Task: estimate the GGA-PBEsol result for Ag2Au2SnGeO4 (C2) (1 + 1 superlattice).
Answer: calculated band gap 0.55 eV

Task: estimate the PBEsol+DMFT result for KNaNbCl2Br4 (Cm) (1 + 1 superlattice).
Answer: calculated band gap 0.00 eV

Q: What does r²SCAN give for Rb2MnBr2Cl2 (Cmm2) (2 + 2 superlattice) (remark: not the ground state)?
A: The calculated band gap is 2.27 eV.

Q: What does LDA (VWN) give for Hf2CuPd (P4mm) (1 + 1 superlattice)?
A: The calculated band gap is 0.00 eV.

Q: What does r²SCAN give for MoPtPd (Imm2)?
A: The calculated band gap is 0.00 eV.

As measured, MgGeO3 (Pbca) has an optical gap of 5.68 eV (polycrystal, 295 K, diffuse reflectance).
Task: estimate the PBEsol0 result for post-perovskite MgGeO3 (Cmcm).
Answer: calculated band gap 5.38 eV

Task: estimate the HSE result for Zr4SiGe (P4/nbm) (1 + 1 superlattice).
Answer: calculated band gap 0.00 eV

Q: What does r²SCAN give for Co2PtPdCuSi (P-4m2) (4 + 4 superlattice)?
A: The calculated band gap is 0.00 eV.